Simulation summary

According to DFT-r2SCAN, neutral nitrogen in an interstitial position (N_{i}) in Ag5Cu4 (space group P-3m1, No. 164) (36-atom supercell, Cu-rich conditions) has a defect formation enthalpy ΔHf of 0.89 eV.
According to LDA (VWN), ZrTiS2Se2 (space group P2/m, No. 10) has a density of states within about 0.2 eV of the Fermi energy of 0.147 states/eV per atom.
At the DFT-HSE06 level, the (110) surface of SrSn4 (space group Cmcm) (13.7 Å film) shows a calculated E_gap of 0.00 eV. Experiment gives bulk SrSn4 (Cmcm) a band gap of 0 eV (a metal, no gap).
At the r²SCAN+SOC level, the SrRuGe3(100) surface (space group I4mm, No. 107) (6.6 Å thin film) shows a calculated E_gap of 0.00 eV.
At the DFT-r2SCAN level, lutetium at the niobium position (LuNb) in Nb3Ir (space group Pm-3n, No. 223) (dopant: Lu, 8.33%) shows a density of states within about 0.4 eV of the Fermi energy of 0.623 states/eV per atom.
At the PET-OMAD-S (machine-learned potential) level, BaSb2P (space group C2/m, No. 12) shows a V/N of 31.1 Å³/atom.
At the DFT-HSE06 level, a (100)-oriented surface of Rb2CrCl4 (dirubidium chromium tetrachloride) (space group I4/mmm, No. 139) (9.9 Å thin film) shows a net magnetization of 0.57 μB per atom.
According to DFT-PBEsol, ZrNb2CrC4 (space group R3m, No. 160) has a lowest zone-center optical phonon frequency (negative if imaginary) of 132.1 cm-1.
According to MACE-MPA-0 (machine-learned potential), PtPdNi2Si2Ge2 (space group Pm, No. 6) has a formation energy per atom of -0.46 eV/atom.
At the DFT-r2SCAN level, neutral antisite tungsten on the titanium sublattice (WTi) in Ta3WTi2C6 (space group P-1, No. 2) (supercell size: 24 atoms) shows an average outward displacement of the defect's nearest neighbors of 0.001 Å and a max. displacement of host atoms of 0.116 Å.
At the DFT-r2SCAN level, zinc at the aluminum position (ZnAl) (next to 4 Al, 2 Nb and 6 Ti) in Ti2NbAl3 (space group Cmmm, No. 65) (1 out of 18) shows a lattice constant a of 3.974 Å, a b-axis lattice constant of 11.96 Å, a unit-cell parameter c of 4.079 Å, an average bond length at the dopant site (12 nearest neighbors) of 2.831 Å and a relative change in mean atomic volume of -0.271 %.
According to DFT-r2SCAN, the Y2Pd2Cu3(100) surface (space group C2/m, No. 12) (8.9 Å thin film) has a WF of 3.30 eV.
At the rVV10 level, a neutral Se vacancy (site 9 of 9) in Ta2Sn3SSe9 (space group P1) (30-atom cell, from the pure elements) shows a defect formation enthalpy ΔHf of 0.93 eV.
At the LDA (VWN) level, VRu2Si (space group P42/mmc, No. 131) shows a density of states within about 0.4 eV of the Fermi energy of 0.838 states/eV per atom and a maximum spin magnetic moment on a single atom of 0.000 Bohr magnetons.
At the DFT (LDA) level, Ag3CdHg2P3S12 (space group C2) (remark: doubtful: it includes the strain energy of another functional's geometry) shows a formation energy per atom of -0.33 eV/atom.
At the DFT-HSE06 level, Re substituting for Ge in GeS2 (space group I-42d) (1 in 10) (remark: doubtful) shows a calculated largest energy gap near the Fermi level of 1.597 eV. As measured, undoped GeS2 (amorphous) has an optical gap of 3.2 eV (298 K, approximate).
According to DFT-r2SCAN, the Sc4SnBiN2(11-20) surface (space group P-6m2, No. 187) (5.0 Å thin film) has a WF of 3.42 eV.
At the HSEsol+SOC level, the RbAgF2(10-10) surface (space group R-3m, No. 166) (11.8 Å thin film) shows a calculated direct gap Eg,dir of 2.347 eV.
At the DFT-HSE06 level, a neutral vacancy on the molybdenum sublattice (VMo) in KFeMo2O8 (space group P-3, No. 147) (supercell size: 36 atoms) (remark: doubtful: two programs disagree under PBEsol) shows a calculated largest energy gap near the Fermi level of 2.647 eV and a total spin moment ms of the cell of 15 Bohr magnetons.
At the DFT-PBEsol level, the Cu3Al5(100) surface (space group C2/m, No. 12) (4.6 Å thin film) (remark: doubtful) shows a density of states within about 0.2 eV of the Fermi energy of 0.366 states/eV per atom.
At the DFT-r2SCAN level, rhodium at the cobalt position (RhCo) in Ir2CoPt (space group P4mm, No. 99) (1 out of 8) (remark: doubtful: it includes the strain energy of another functional's geometry) shows an energy of substitution of -0.02 eV.
According to DFT-PBEsol, HfPd2P2 (space group P-3m1, No. 164) has a lowest zone-center optical phonon frequency (negative if imaginary) of 116.9 cm-1.
According to r²SCAN+rVV10, a 2D form of Ge2ZrF8 (space group C2/m, No. 12) (1L) has a cleavage energy Ecl of 0.23 J/m2.
At the BEEF-vdW level, Mg3TiRh4 (space group R-3m, No. 166) (remark: doubtful: it includes the strain energy of another functional's geometry) shows a formation energy per atom of -0.66 eV/atom.
At the HISS level, the BaCaBiBr(10-11) surface (space group R-3m, No. 166) (9.0 Å thin film) shows a calculated direct gap Eg,dir of 2.291 eV.
At the DFT-PBEsol level, SrAg2Al2 (space group P4/nmm, No. 129) shows a density of states within about 0.4 eV of the Fermi energy of 0.529 states/eV per atom.
According to DFT-r2SCAN, a (11-20)-oriented surface of LaLuO3 (lanthanum lutetium oxide) (space group P3m1, No. 156) (5.6 Å thin film) has a calculated E_gap of 2.96 eV. Experimentally, bulk LaLuO3 (perovskite, Pnma) has an optical gap of 5.6 eV.
At the DFT-HSE06 level, selenium at the copper position (SeCu) in stannite-type Cu2CdSiTe4 (1 out of 8) (remark: doubtful: it includes the strain energy of another functional's geometry) shows an energy of substitution of 2.24 eV.
At the DFT-PBEsol level, Nb5WC3N3 (space group P3m1, No. 156) shows a density of states within about 0.4 eV of the Fermi energy of 0.378 states/eV per atom.
According to DFT-PBEsol, the K3WS4(001) surface (space group I-43m, No. 217) (7.6 Å thin film) has a WF of 3.20 eV.
According to r²SCAN+D3(BJ)-ATM, the Sc2Ru3In(100) surface (space group Cmmm, No. 65) (6.6 Å thin film) has a WF of 4.36 eV.
According to DFT-HSE06, the YCuP(11-20) surface (space group P-6m2, No. 187) (5.8 Å thin film) has a WF of 3.70 eV.